Calculated properties

1. rhombohedral lanthanum aluminium oxide (R-3c): rVV10 elastic constant C33 365 GPa, elastic constant C44 109 GPa, elastic constant C66 94.6 GPa; vs experimental value: C33 411 GPa (Brillouin scattering and ultrasound), C44 121 GPa (Brillouin scattering and ultrasound), C66 93 GPa (Brillouin scattering and ultrasound)
2. cubic dilithium sulfide: GGA-PBEsol formation energy -1.36 eV/atom; vs experimental value: formation enthalpy -441 kJ/mol, or -1.52 eV/atom (298 K)